## PdF₄ (Cmce)
r2SCAN+rVV10 results
mean atomic volume: 11.6 Å³/atom
lab value: PdF4 (Fdd2): volume 12.57 Å³/atom (diffraction)

## Na2Co5O10 (P-1)
r2SCAN+U results
maximum local moment m_max: 1.05 Bohr magnetons
μ_0M_s: 0.00 T
energy gain of the FM state over the most stable alternative spin configuration: -17 meV per magnetic atom

## Cs₄KGdTe₄ (I222)
DFT-PBE results
maximum local moment m_max: 6.96 Bohr magnetons
μ_0M_s: 0.15 T
energy gain of the FM state over the most stable alternative spin configuration: 0.0 meV per magnetic atom

## CsAuSe3 (C2/c)
hybrid DFT (HSE06) results
computed E_gap: 1.75 eV